First-principles data

| Formula | Space group | System | Functional | Result | experiment |
|---|---|---|---|---|---|
| Rb₄NaLu₃Ta₂O₁₂ | C2 | - | r²SCANh | volume 16.6 Å³ per atom | - |
| As₂Se₃ | Ia-3 | - | r²SCAN+rVV10 | net magnetic moment 0.00 μB per atom | - |
| MnAl3N4 | P-43m | - | DFT-r2SCAN | net magnetic moment 0.50 μB per atom | - |
| Mg2Ga2(CN2)5 | P-1 | - | r²SCANh | static dielectric constant 7.5 | - |
| indium telluride In₃Te₄ | R-3m | - | optB86b-vdW | volume 30.9 Å³ per atom | - |
| barium yttrium telluride BaY₂Te₃ | P-3m1 | - | r²SCAN+rVV10 | volume 32.8 Å³ per atom | - |
| Ti2NbC3 | P-3m1 | - | DFT-r2SCAN | shear modulus 207 GPa; Young's modulus 498 GPa | - |
| cadmium scandium oxide CdSc₂O₄ | Fd-3m | - | DD-r²SCANH with spin-orbit coupling | calculated band gap 5.48 eV | - |
| mercury palladium platinum sulfide HgPdPt₂S₄ | P4₂/mmc | - | DFT-HSE06 | calculated band gap 0.86 eV | - |
| VBO₄ | I-4 | - | DFT-r2SCAN | net magnetic moment 0.00 μB per atom | - |
| (101)-oriented SrPbLa₂Ga₂O₈ surface | P2₁ | - | DFT-r2SCAN | ionization potential 5.23 eV | - |
| lithium magnesium titanium fluoride LiMgTiF₆ | P312 | - | DFT-HSE06 | calculated band gap 3.30 eV | - |
| La8NiRh5 | I-4 | - | DFT-r2SCAN | share of the positive part of the expansion at 300 K that modes with a negative Grüneisen parameter cancel, by r2SCAN 0.00 %; mean linear thermal expansion at 300 K in the full quasi-harmonic approximation by r2SCAN 13.4 10⁻⁶/K; mismatch between 8 × 10⁻⁶/K and the mean linear thermal expansion from 300 to 1000 K by r2SCAN 4.7 10⁻⁶/K | - |
| Mg2HfIr2Cu | P4/mmm | (103) surface | DFT-r2SCAN | work function 4.17 eV | - |
| Mg₂CdIn₆Ge₃P₁₂ | I222 | - | DFT-r2SCAN | density 4.16 g/cm³; energy above competing phases 7 meV/atom; cohesive energy 3.31 eV/atom | - |
| Sc2Si2O7 | Pnma | - | r²SCAN+rVV10 | density 3.54 g/cm³; cohesive energy 6.88 eV/atom | Sc2Si2O7 (C2/m): density = 3.39 g/cm³ |
| CdCN₂ | P6₃/mmc | - | r²SCAN+D4 | volume 13.1 Å³ per atom | CdCN2 (R-3m): volume = 13.10 Å³/atom (diffraction) |
| indium gallium nitride InGa₅N₆ | P31m | - | DFT-HSE06 | formation energy -0.44 eV per atom | - |
| Co3Ni4CuSi16 | R-3m | - | DFT-r2SCAN | shear modulus 83 GPa; Young's modulus 215 GPa | - |
| Sc4GaS3 | I4/mmm | - | DFT-r2SCAN | formation energy -1.76 eV per atom | - |
| ordered Cd₀.₁₅Zn₀.₈₅O | Pmm2 | - | PBE0 | net magnetic moment 0.00 μB per atom | - |
| CuPt2TiO7 | P2/m | - | r²SCAN+U | largest atomic moment 0.60 μB; magnetisation 0.00 T; size of the spin polarisation at Fermi level 49 %; lead of parallel spins over the best other order -49.5 meV per magnetic atom | - |
| Te₂Se | C2/m | - | r²SCAN+rVV10 | volume 28.7 Å³ per atom | - |
| ScHf₄Ir₃Pt₂Sn₂Bi₂Te | Imm2 | - | r²SCAN with the gap of HSE06, with independent particles | film's extinction coefficient k at 365 nm 2.51; film's refractive index n at 365 nm 4.05 | - |